Crystal	Symmetry	Case	Functional	Remark	Mean atomic volume [Å³/atom]	experiment
Ti2VNi3	R-3m	-	MEAM (force field)	-	14	-
monoclinic ScNb$_{2}$O$_{6}$	P2$_{1}$	-	GGA-PBEsol	-	12	-
rhombohedral In$_{4}$Ga$_{3}$P$_{5}$As$_{2}$	R3m	-	GGA-PBEsol	-	19	-
hexagonal CuCrS$_{2}$	P6$_{3}$/mmc	-	GGA-PBEsol	-	18	CuCrS2 (R3m): volume 16.35 Å³/atom (diffraction)
Y5LiIn4	P4/mmm	at 1 GPa	GGA-PBEsol	-	25	-
YZr2Rh4Zn	R-3m	-	GGA-PBEsol	-	17	-
tetragonal CrSn$_{3}$	I4/mmm	-	HISS	-	24	-
tetragonal Ge	P4$_{3}$2$_{1}$2	+0.5% equibiaxial strain in (001)	MACE-MPA-0 (machine-learned potential)	-	22	unstrained Ge (P43212): volume 20.45 Å³/atom (diffraction)
tetragonal TiMoN	I4$_{1}$md	+2% uniaxial strain parallel to [110]	PET-OMat-S (machine-learned potential)	-	12	-
RbKCsP	P63mc	-	HSE	-	42	-
L12 Pt$_{3}$Al	-	-	GGA-PBEsol	-	14	-
CeRu2As2	No. 139	-	GGA-PBEsol	-	18	-
trigonal SnVS$_{4}$	P$\bar{3}$m1	-	rVV10	-	21	-
rhombohedral W$_{4}$SO$_{7}$	R3	-	PET-OMat-S (machine-learned potential)	-	12	-
trigonal SrPbO$_{2}$	P$\bar{3}$m1	-	r²SCAN	-	17	-
rhombohedral SbRhF$_{6}$	R$\bar{3}$	-	r²SCAN	doubtful: it relaxed to a cell whose proportions differ from the given one's by over 8%	14	-